| compound | symmetry | case | theory | remark | E_vac − E_VBM [eV] | experiment |
|---|---|---|---|---|---|---|
| GeSi5 (1 0 0) | #44 | d_slab = 3.9 Å, hydrogen termination | PBEsol | - | 5.04 | - |
| Sb2SSeTe (0 1 0) | #11 | t_film = 8.1 Å | HSEsol | - | 5.51 | - |
| titanium(IV) oxide (TiO2) | #62 | (0 1 0) surface plane, t_film = 7.5 Å | r2SCAN | - | 8.09 | TiO2 (phase not stated): ionisation energy 7.3 eV |
| MoSSe | #186 | sheet, 2 ML | LDA | doubtful | 4.73 | - |
| Zn3CdMgS5 (11-20) | #160 | t_film = 5.8 Å | LDA | - | 6.26 | - |
| MgGeP2 | Pna21 | (010) surface, 16.3 Å film | r2SCAN+rVV10 | - | 5.67 | - |
| theta-aluminum(III) oxide (0 0 1) | #12 | t_film = 16.4 Å | PBEsol | - | 6.63 | - |
| orthorhombic magnesium germanium nitride (0 1 0) | #33 | t_film = 10.0 Å | PBEsol | - | 5.52 | - |
| magnesium monosulfide (MgS) | #186 | (10-10) surface plane, t_film = 3.4 Å | PBEsol | - | 6.01 | - |
| ZrOS | P213 | (001) surface, 11.4 Å film | RPBE | - | 4.68 | - |
| BiSbTe3 | #160 | sheet, 1-layer-thick film | PBEsol+D3 | - | 5.15 | - |
| 3R-moly disulfide | - | sheet, 2 ML | HSE06@PBE | doubtful | 5.61 | MoS2 (2H monolayer, P63/mmc): ionisation energy 6.02 eV (monolayer, UPS) |
| WMoSe3Te | Pmn21 | sheet, 2 layers | r2SCAN+rVV10 | doubtful | 5.51 | - |
| alpha-quartz germanium(IV) oxide (0001) | - | t_film = 7.6 Å | RPBE | - | 8.03 | - |
| neighborite (sodium magnesium trifluoride) | - | (1 0 0) surface plane, t_film = 8.2 Å | PBE | - | 7.82 | - |
| barium yttrium niobate (Ba2YNbO6) | - | (110) film, around 9 Å in thickness | PBEsol | - | 5.35 | - |